{"formula": "LuIn2GaO6", "sg": "R3", "xc": "DFT-PBE", "atomic volume [Å³/atom]": 12.6}
{"formula": "InBSb2", "sg": "P-4m2", "xc": "PET-MAD-S 1.6 (machine-learned potential)", "atomic volume [Å³/atom]": 25.6}
{"formula": "InGa2AlSb4", "sg": "Pm", "xc": "DFT (LDA)", "atomic volume [Å³/atom]": 29.5}
{"formula": "BaPbO3", "sg": "P63/mmc", "xc": "DFT-PBEsol", "atomic volume [Å³/atom]": 17.4, "measured": "BaPbO3 (C2/m): volume 15.47 Å³/atom (diffraction)"}